With PBE+D3(BJ), we obtain for Ga2SeS in P-6m2 a minimum optical phonon frequency ω_min at the Γ point (imaginary modes negative) of 21.21 1/cm.
With MEAM (force field), we obtain for Fe2MnNi3 in C2/m, #12 (-2% [100] uniaxial strain) a total energy per atom referenced to zero strain of 2.827 meV/atom and a tension-positive uniaxial stress of -3.895 GPa.
With DFT-r2SCAN, we obtain for Heusler LiNi2Sn (-1% isotropic strain within the (110) plane) an average volume per atom of 13 A^3/atom. Experiment gives unstrained LiNi2Sn (Fm-3m) a volume of 13.25 Å³/atom (diffraction).
With MACE-MPA-0 (machine-learned potential), we obtain for CGe4Si5 in R3m, #160 an average volume per atom of 20 A^3/atom.
Calculations on ordered Mg0.25Zn0.75F2 in Immm, #71 with MACE-MPA-0 (machine-learned potential) yield a compression modulus of 93 GPa.
Calculations on Co2NiRu3 in P4/mmm, #123 with SevenNet-l3i5 (machine-learned potential) yield an enthalpy of formation of 0.2 eV per atom.
With DFT-r2SCAN, we obtain for BaSrTi2O6 in Pmm2 (+1.6% uniaxial strain along [001]) (remark: doubtful) a hole effective mass (harmonic mean over directions) of 1.232 m_e.
With SevenNet-0 (machine-learned potential), we obtain for HfN8Si5 in Pm, #6 a GH of 62.96 GPa, a Hill Young's modulus EH of 170.8 GPa, a Poisson's ratio (Hill) of 0.357, a longitudinal wave speed cL in a polycrystal of 8.021 km s⁻¹, an aggregate shear-wave velocity VS of 3.786 km s⁻¹ and a θD from elastic constants of 559.7 K.